Computed values

Q: What does DFT-PBE give for fcc Ni?
A: The V/N is 11 Å3/atom.
In experiments on it, the volume is 10.94 Å³/atom (293 K, diffraction).

Q: What does optB86b-vdW give for rhombohedral BiFeO3 (R3c, no. 161)?
A: The largest single-site spin moment (m_max) is 3.667 μ_B.
When it is measured, the ordered moment is 3.7 μB (perovskite, for Fe, neutron diffraction).

Task: estimate the mBJ result for Lu2GaAlO6 (Cm).
Answer: calculated lowest direct bandgap 5.674 eV

Q: What does DFT-PBE give for Sr2Mn2O5 (P4/mmm, no. 123) (nonmagnetic calculation)?
A: The density of states N(E) averaged over approximately EF ± 0.2 eV is 1.018 states/eV per atom and the energy relative to the FM-initialized state is 1123 meV per Mn atom.

Q: What does DFT-PBEsol give for Li2BiSbO6 (R3)?
A: The electron band mass is 0.50 mₑ.

Task: estimate the PW91 result for LaYAl2O6 (P4/mmm).
Answer: calculated bandgap energy 3.1 eV

Task: estimate the LAK result for FePO3 (R3m, no. 160) (under biaxial strain of -1.5% in the (0001) plane).
Answer: net magnetic moment μ 0.0 μ_B/atom

Q: What does AM05 give for ordered Sc0.5In0.5N (R-3m, no. 166) (under biaxial strain of +1.5% in the (0001) plane)?
A: The frequency of the lowest Γ-point optical mode (negative values denote imaginary frequencies) is 132.5 cm⁻¹.

Task: estimate the DFT-PBEsol result for ordered Sn0.5Si0.5O2 (I-4m2, no. 119).
Answer: ΔHf -2.1 eV per atom

Q: What does LDA+U give for YCuTi2O6 (Pmn21, no. 31)?
A: The calculated bandgap energy is 1.2 eV.

Q: What does TPSS give for Ti2V2Si3Pd (Pm)?
A: The density of states N(E) averaged over approximately EF ± 0.2 eV is 0.724 states/eV per atom.

Q: What does DFT-PBE give for Cu2AlGaO4 (P-3m1, no. 164)?
A: The V/N is 11 Å3/atom.

Q: What does DFT (LDA) give for Al2PCl2Br (P2/m, no. 10) (under +3% shear between [001] and [010])?
A: The strain energy is 0.847 meV/atom and the shear component of the stress tensor is 0.366 GPa.

Q: What does SevenNet-l3i5 (machine-learned potential) give for Y3CF5 (P-62m, no. 189)?
A: The V/N is 14 Å3/atom.

Task: estimate the SevenNet-0 (machine-learned potential) result for CdAuP3 (C2/m) (-1% biaxial strain in the (010) plane).
Answer: V/N 20 Å3/atom

Task: estimate the SCAN result for ordered W0.25Mo0.75 (P2/m, no. 10) (under biaxial strain of +3% in the (001) plane).
Answer: density of states N(E) averaged over approximately EF ± 0.2 eV 0.536 states/eV per atom